Computed values

Q: What does vdW-DF-cx give for ScZn2BiO6 [R3]?
A: The calculated max. energy gap near E_F is 2.451 eV and the calculated occupied-unoccupied gap is 1.342 eV.

Q: What does vdW-DF-cx give for C(N)[0] in AgNCO [R-3] (pure-element reservoirs, 24-atom supercell)?
A: The E_f is 1.2 eV.

Q: What does r2SCAN+D3(BJ) give for S(Se) (site 2 of 3) in Pd3NiSe8 [C2/m] (substitution level 1/24)?
A: The ΔE_sub is 0.0 eV.

Q: What does HSE06 give for V(Mn)[0] in HMnNiO3 [Cmc2_1] (calculated in a cell of 24 atoms)?
A: The calculated max. energy gap near E_F is 1.713 eV, the calculated occupied-unoccupied gap is 1.713 eV, the net spin magnetic moment per cell is 3 μ_B and the largest single-site spin moment (m_max) is 2.966 μ_B.

Task: estimate the mBEEF result for ScTiPd3Au4 [Cm].
Answer: density of states N(E) averaged over approximately E_F ± 0.4 eV 0.472 states/eV per atom

Task: estimate the HSE12s result for YTiVIr2 [F222].
Answer: density of states N(E) averaged over approximately E_F ± 0.4 eV 0.552 states/eV per atom

Q: What does r2SCAN give for B(Si) in BeSiSb2 [I-42d] (substitution level 1/8)?
A: The lattice parameter a is 5.761 Å, the unit-cell edge length c is 11.60 Å, the average distance from the impurity site to the 4 nearest atoms is 2.341 Å and the ΔV_atom/V_atom is -2.584 %.

Task: estimate the r2SCAN+rVV10 result for Pd(Ni) in LaNiN [P4_2/mmc] (x_Pd = 12.5%).
Answer: density of states N(E) averaged over approximately E_F ± 0.4 eV 0.454 states/eV per atom

Task: estimate the HSE06 result for the (0 1 0) facet of CoPTe [P2_1/c] (8.7-Å-thick slab) (remark: doubtful: the run may have ended in a false, metastable or unconverged electronic or spin state).
Answer: calculated band-gap energy 0.0 eV

Q: What does HSE06 give for N(O) in Ba2YbNbO6 (barium ytterbium niobate) [Fm-3m] (substitution level 1/18) (remark: doubtful: it includes the strain energy of another functional's geometry)?
A: The ΔE_sub is 5.8 eV.

Q: What does HSE06 give for the (1 1 0) facet of Ba5Ga2Bi5 [C2/m] (13.4-Å-thick slab)?
A: The density of states N(E) averaged over approximately E_F ± 0.2 eV is 0.292 states/eV per atom.

Task: estimate the r2SCAN result for RhPt4Pd7 [P-3m1].
Answer: lattice parameter a 2.755 Å and unit-cell edge length c 27.22 Å

Task: estimate the r2SCAN result for Hf (hafnium) [Im-3m].
Answer: cell volume per atom 22 Å^3/atom
Experimentally, Hf (P63/mmc) has a volume of 22.38 Å³/atom (diffraction).

Task: estimate the MN12-SX result for I substituting for Cl (site 1 of 2) in Cs2NiBrCl5 [I4mm] (20% I) (remark: doubtful).
Answer: calculated max. energy gap near E_F 2.080 eV

Q: What does HSE06 give for the (0 1 0) facet of CoGa2 [Cmcm] (12.6-Å-thick slab)?
A: The work function is 3.9 eV.

Task: estimate the HISS result for the (11-20) facet of NiAgF2 [R-3m] (7.3-Å-thick slab).
Answer: largest single-site spin moment (m_max) 1.807 μ_B

Q: What does r2SCAN give for In substituting for Cd (site 1 of 3) in Mg3Cd3Se2Te4 [P3m1] (1 in 9) (remark: doubtful: the moment doesn't fit the electron count, so bands are partly filled on this k-mesh)?
A: The net spin magnetic moment per cell is 0.778 μ_B and the largest single-site spin moment (m_max) is 0.183 μ_B.

Task: estimate the r2SCAN result for the (1 1 0) facet of Ti3Nb2C2N3 [I4/mmm] (8.6-Å-thick slab).
Answer: work function 3.1 eV

Q: What does optB86b-vdW+U give for the (110) surface of KLiZnTe2 [C2/m] (8.3 Å film) (remark: doubtful: it includes the strain energy of another functional's geometry)?
A: The surface energy σ is 0.5 J m⁻².

Q: What does AM05 give for a (0001)-oriented film of Li (lithium) (thickness ~15 Å, Mg replacing the outermost Li atoms)?
A: The density of states N(E) averaged over approximately E_F ± 0.2 eV is 0.519 states/eV per atom.

Q: What does revTPSS give for W2B2C [Imm2] (remark: doubtful: it includes the strain energy of another functional's geometry)?
A: The E_form is 0.2 eV per atom.

Task: estimate the HISS result for V(Hf)[0] (site 1 of 2) in Hf2Nb2TiC5 [R3m] (calculated in a cell of 40 atoms).
Answer: density of states N(E) averaged over approximately E_F ± 0.4 eV 0.172 states/eV per atom

Q: What does r2SCAN give for V(O)[0] in LaScO3 (lanthanum scandate) [P-6m2] (calculated in a cell of 45 atoms)?
A: The average outward displacement of the defect's nearest neighbors is 0.108 Å and the largest atomic shift in the host crystal is 0.170 Å.

Q: What does SevenNet-l3i5 (machine-learned potential) give for RbNiBr3 (rubidium nickel tribromide) [P6_3/mmc] (remark: not the ground state)?
A: The cell volume per atom is 30 Å^3/atom.
In the lab, it shows a volume of 28.40 Å³/atom (diffraction).